DFT results

We ran rev-vdW-DF2 on CsCl-type SiRu (Pm-3m) and found that its mean atomic volume is 12.6 Å^3/atom.
When SnGe (F$\bar{4}$3m, #216) is calculated with PBEsol, the enthalpy of formation is 0.05 eV/atom.
When Li$_{6}$CS (P$\bar{6}$m2, #187) (biaxial ε$_{∥}$ = +3%, (0001) plane) is calculated with r2SCAN, the mean density of states in a window of roughly ±0.2 eV centred on E$_{F}$ is 0.082 states/eV per atom.
When YInAlN$_{3}$ (P3m1, #156) is calculated with PBE, the cell parameter a is 3.264 Å, the c-axis lattice parameter is 7.866 Å, the ρ$_{calc}$ is 6.242 g cm⁻³ and the average distance from each atom to its closest neighbor is 2.256 Å.
When ScFeO$_{3}$ (R$\bar{3}$, #148) (with the lattice vectors of GaFeO$_{3}$) is calculated with WC, the magnetic moment per atom is 0.00 μ_B/atom.
When LaSi$_{2}$ (lanthanum disilicide) (I4/mmm, #139) is calculated with PBEsol, the (ρλ)_ab is 17.46 10⁻¹⁶ Ω m² and the bulk resistivity × MFP, c direction is 11.56 10⁻¹⁶ Ω m².
When Sb$_{4}$As$_{3}$I$_{3}$ (C2/m, #12) (biaxial ε$_{∥}$ = -1%, (001) plane) is calculated with LDA, the mean atomic volume is 29.1 Å^3/atom.
We ran LDA on sinoite (disilicon dinitride oxide) (uniaxially strained by +1% along [100]) and found that its mean atomic volume is 11.9 Å^3/atom. Experiment gives unstrained Si2N2O (Cmc21) a volume of 11.76 Å³/atom (diffraction).
We ran r2SCAN on Ti$_{4}$Ta$_{3}$VC$_{8}$ (C2/m, #12) and found that its cell parameter a is 10.70 Å, its cell length b is 6.180 Å, its c-axis lattice parameter is 5.348 Å, its ρ$_{calc}$ is 8.777 g cm⁻³, its average distance from each atom to its closest neighbor is 2.168 Å and its β (conventional cell) is 109.5 deg.
When AlAsNP (P3m1, #156) is calculated with RPBE, the calculated energy gap is 0.73 eV.
We ran HSE03 on AgCrSe2 (R3m) (spins alternating (10-11) planes) and found that its maximum site-projected spin moment is 3.057 μB. When AgCrSe2 (R3m) is measured, the ordered moment is 2.7 μB (for Cr, neutron diffraction).
We ran rev-vdW-DF2 on InGaN2 (P3m1) (remark: without LO-TO splitting) and found that its highest Γ-point phonon frequency is 633 1/cm.
We ran PBE on a sheet of ZrMo$_{2}$O$_{8}$ (zirconium molybdate) (in-plane strain: +1%, biaxial) and found that its conduction band minimum below the vacuum level is 5.55 eV.
When RbKTa$_{2}$O$_{6}$ (Amm2, #38) is calculated with MACE-MPA-0 (machine-learned potential), the mean atomic volume is 13.4 Å^3/atom.
We ran PBE+D3(BJ) on Ti$_{2}$CO$_{2}$ (I4/mmm, #139) (under 6 GPa) and found that its cell parameter a is 3.817 Å, its c-axis lattice parameter is 7.798 Å, its ρ$_{calc}$ is 4.084 g cm⁻³, its average distance from each atom to its closest neighbor is 2.031 Å and its average distance from the O site to its 4 nearest neighbors is 2.214 Å.
When YSc5N6 (Pmmm) (-3% biaxial strain in the (001) plane) is calculated with r2SCAN, the ΔE vs. the undeformed cell is 33.98 meV per atom and the half-trace of the in-plane stress tensor (compression negative) is -15.43 GPa.
When MoV$_{4}$C$_{5}$ (R$\bar{3}$m, #166) (under 8 GPa) is calculated with PBEsol, the cell parameter a is 2.921 Å, the c-axis lattice parameter is 35.87 Å, the ρ$_{calc}$ is 6.762 g cm⁻³, the average distance from each atom to its closest neighbor is 2.058 Å and the average distance from the C site to its 6 nearest neighbors is 2.068 Å.
When Y2InN3 (P-3m1) (at 5 GPa) is calculated with PBE+D3(BJ)-ATM, the calculated energy gap is 1.31 eV.
We ran PBE on rutile manganese(II) fluoride (remark: not the ground state) and found that its CBM effective mass is 0.50 m0.
We ran optB88-vdW on HfO$_{2}$ (hafnium oxide) (P4$_{2}$/nmc, #137) and found that its mean atomic volume is 11.1 Å^3/atom. In experiments on HfO2 (P21/c), the volume is 11.53 Å³/atom (diffraction).
We ran PBEsol+U on MnGeO3 (R3c) (at 7.5 GPa) (remark: not the ground state) and found that its mean atomic volume is 9.8 Å^3/atom. As measured, MnGeO3 (Pbca) at ambient pressure has a volume of 12.20 Å³/atom (diffraction).
When MnBi (manganese bismuth) (P6$_{3}$/mmc, #194) (-2.25% biaxial strain parallel to (11$\bar{2}$0), zero out-of-plane strain) is calculated with PBE, the mean density of states in a window of roughly ±0.2 eV centred on E$_{F}$ is 0.471 states/eV per atom, the average band velocity magnitude at E$_{F}$ is 5.391 10⁵ m/s, the spin polarisation in the vicinity of the Fermi level is -1.27 % and the maximum site-projected spin moment is 3.577 μB. Experimentally, MnBi (P63/mmc) has an ordered moment of 3.9 μB (for Mn, at 5 K, by neutron diffraction, on a single crystal).
When Ba2ZrPbO6 (P4/mmm) is calculated with revTPSS (remark: doubtful: it includes the strain energy of another functional's geometry), the enthalpy of formation is -2.52 eV/atom.
When MgZnSe$_{2}$ (P4/mmm, #123) is calculated with PET-OMAD-S (machine-learned potential), the elastic stiffness c44 is 35.71 GPa, the Hill-averaged Poisson ratio is 0.264, the longitudinal sound velocity v$_{l}$ (polycrystalline) is 4.790 km/s, the polycrystalline shear wave velocity is 2.714 km/s and the elastic Debye temperature θ$_{D}$ is 335.1 K.
When TiSi$_{3}$O$_{8}$ (R3m, #160) is calculated with PBEsol (remark: doubtful: it includes the strain energy of another functional's geometry), the enthalpy of formation is -2.88 eV/atom.
When Cs2AgSbCl6 double perovskite (Fm-3m) is calculated with GLLB-SC, the calculated minimum direct energy gap is 3.322 eV.
When cubic cesium hexafluoroaluminate (Fm$\bar{3}$m, #225) (uniaxially strained by +2% along [111]) is calculated with MACE-MPA-0 (machine-learned potential), the mean atomic volume is 21.1 Å^3/atom. When unstrained Cs3AlF6 (Fm-3m) is measured, the volume is 20.26 Å³/atom (diffraction).
When MgCd2ZnS4 (P3m1) (+2% uniaxial strain along [1-100]) is calculated with BLYP, the harmonic mean of the directional hole effective masses is 0.497 m0.
We ran HSE06 on Ca2AuAs (Fm-3m) (+3% biaxial strain in the (110) plane, other dimensions held) and found that its calculated energy gap is 0.24 eV.
When SiO$_{2}$ (silica) (P6$_{2}$22, #180) is calculated with PBEsol, the lowest zone-center optical phonon frequency (negative if imaginary) is -65.16 1/cm.
We ran PBE on Ge$_{2}$HfZrO$_{6}$ (I4mm, #107) (under 6 GPa) and found that its CBM effective mass is 0.48 m0.
We ran vdW-DF-cx on FeZnSSe (Cm, #8) (biaxial ε$_{∥}$ = +1.6%, (001) plane) (remark: doubtful) and found that its mean density of states in a window of roughly ±0.4 eV centred on E$_{F}$ is 0.720 states/eV per atom.